Nb2S (space group Cmcm) was studied in r²SCAN+D4, where its mean atomic volume equals 17 Å³ per atom. Within RPBE, the (001) surface plane of OsIr2 (space group Cmcm) (remark: on the first side of (001), nearest to Os) is found to have a final-state energy E_FS for N2 dissociation (adjacent fragments, RPBE) of 0.48 eV. Within r2SCAN, VPd2 (space group Immm) is found to have a density of 10.10 g/cm³, an energy relative to competing phases of -49 meV per atom, a cohesive energy E_c of 4.60 eV/atom and a DOS at E_F of 0.63 per eV per atom. Within HSE06, MgCoGaO4 (space group Imma) is found to have a calculated energy gap of 3.4 eV. CsGaAlAsTe2 (space group P2221) was studied in HSE06+D3, where its mean atomic volume equals 30 Å³ per atom. Within the study of adsorption in HSE06+D4 (starting from r²SCAN's structures), the (031) surface plane of OsPd8Au3Sn12 (space group P2/m) is found to have a ΔE_ads of H (HSE06-D4) of -0.55 eV, a ΔE_ads of S (HSE06-D4) of -0.63 eV and a HSE06-D4 adsorption energy of H relative to that of S of 0.09 eV. WBSe3 (space group P-3m1) was studied in rev-vdW-DF2, where its calculated energy gap equals 1.1 eV. Within HSE06, Li18Cd11Sn9SbHS39 (space group P1) is found to have a calculated E_g^dir of 2.66 eV and a calculated band gap in the presence of spin-orbit coupling of 2.66 eV. The (001) surface plane of Ti5Ag4 (space group P4/nmm) was studied in the study of adsorption in HSE06+D4 (starting from r²SCAN's structures) (remark: on one of two sides that nearly tie), where its ΔE_ads of Cl (HSE06-D4) equals -1.33 eV. Within LDA, Sc3Hf4NbN8 (space group P4/mmm) is found to have a density of 10.05 g/cm³, an energy relative to competing phases of 33 meV per atom and a DOS at E_F of 0.29 per eV per atom. RhZnAl2 (space group Fm-3m) was studied in r2SCAN, where its mean atomic volume equals 14 Å³ per atom. Within r2SCAN, Ba2ZnO2F2 (space group Cmce) is found to have a modulus of elasticity in shear of 34 GPa and a tensile modulus of 87 GPa. Within HSE06, Cs2TiTe3 (space group C2/m) is found to have a calculated E_g^dir of 1.44 eV. K4BeAs2 (space group R-3m) was studied in r²SCAN+rVV10, where its mean atomic volume equals 34 Å³ per atom. In experiments on it, the volume is 34.33 Å³/atom (diffraction). CsNi3S4 (space group P6/mmm) was studied in r2SCAN, where its net magnetic moment μ equals 0.0 Bohr magnetons per atom. Within r2SCAN, TaNi2Pd (space group P4mm) is found to have a modulus of elasticity in shear of 96 GPa and a tensile modulus of 253 GPa. KGaP2 (space group P212121) was studied in the study of doping limits (r²SCAN, against HSE06's band edges), where its p-type Fermi level limit above E_v equals 0.02 eV, its n-type Fermi-level limit below E_C equals 0.39 eV and its min(n-type doping limit below CBM, p-type doping limit above VBM) equals 0.02 eV. The (001) surface of AgCuCdGeSe4 (space group I-4) was studied in r²SCAN+rVV10, where its surface formation energy equals 0.6 J/m^2. Within PBEsol, the (001) surface plane of Ba2Sc8Ir5Cu3 (space group I4/mmm) is found to have a work function Φ of 2.3 eV. The (101) surface plane of Ca4HfTi3O12 (space group P21/c) was studied in r2SCAN, where its surface formation energy equals 1.2 J/m^2. Within r²SCAN+U+rVV10, TlFe(BO3)(NO3) (space group R3) is found to have a formation energy from the elements of -1.3 eV/atom. Within r2SCAN, Al12Hf35N25 (space group C2/m) is found to have an energy relative to competing phases of 31 meV per atom and a DOS at E_F of 0.25 per eV per atom. BiAsO4 (space group P21/c) was studied in DD-RSH-CAM with spin-orbit coupling, where its calculated energy gap equals 5.3 eV. W3Al5B (space group Cmcm) was studied in r2SCAN, where its bulk modulus B equals 189 GPa. The (021) surface plane of PtGa3 (space group Cmcm) was studied in r2SCAN, where its work function Φ equals 4.2 eV. Within r2SCAN, LaCoSi3 (space group C2/m) is found to have a formation energy from the elements of -0.6 eV/atom. Ba2HgSe2 (space group P42/mcm) (start: r²SCAN) was studied in G0W0 from r²SCAN, where its minimum direct G0W0 band gap (r2SCAN starting point) equals 2.35 eV and its E_g,dir − E_g (G0W0 on r2SCAN) equals 0.00 eV. The (001) surface plane of MgHf3Zn2Al18 (space group Pmm2) (slab: large) was studied in r2SCAN, where its r2SCAN-calculated hydrogen adsorption energy ΔE_H equals 0.08 eV, its r2SCAN-calculated nitrogen adsorption energy ΔE_N equals -1.57 eV and its r2SCAN adsorption energy of H relative to that of N equals 1.65 eV. MgBe2S3 (space group Cc) was studied in HSE06, where its net magnetic moment μ equals 0.0 Bohr magnetons per atom. Within r²SCAN+rVV10, Li2MgZnP2 (space group I-42d) is found to have a net magnetic moment μ of 0.0 Bohr magnetons per atom. Within r2SCAN, the (10-11) surface plane of ScTi2GeN2 (space group R-3m) is found to have a surface formation energy of 1.8 J/m^2. Within HSE06, Na4Li11Sr8CuSi8O32 (space group I-4) is found to have a calculated energy gap of 4.1 eV.